Calculated properties

* ZrPd2P2 (space group P-3m1): DFT (r2SCAN) near-Fermi-level density of states (DOS, window half-width ≈ 0.2 eV) 0.616 states/eV per atom, direction-averaged Drude plasma frequency 5.769 eV, bare in-plane plasma frequency ωp,ab 5.545 eV, c-axis unscreened plasma energy 6.192 eV, ρ × λ (directional average) 9.040 10⁻¹⁶ Ω m², ρ0λ within the basal plane 9.702 10⁻¹⁶ Ω m²
* TaCo2Al (space group Fm-3m): WC near-Fermi-level density of states (DOS, window half-width ≈ 0.2 eV) 0.434 states/eV per atom, avg. Fermi velocity vF 2.913 10⁵ m/s, spin polarization near the Fermi level 19.58 %, largest single-site spin moment (m_max) 1.014 Bohr magnetons [experiment: ordered moment = 0.75 μB (for Co)]
* W-Ir-Pt compound W2IrPt (space group No. 47): TM near-Fermi-level density of states (DOS, window half-width ≈ 0.2 eV) 0.559 states/eV per atom, avg. Fermi velocity vF 4.780 10⁵ m/s
* WZrS2Se2 (space group No. 156): PBEsol+SOC near-Fermi-level density of states (DOS, window half-width ≈ 0.2 eV) 0.287 states/eV per atom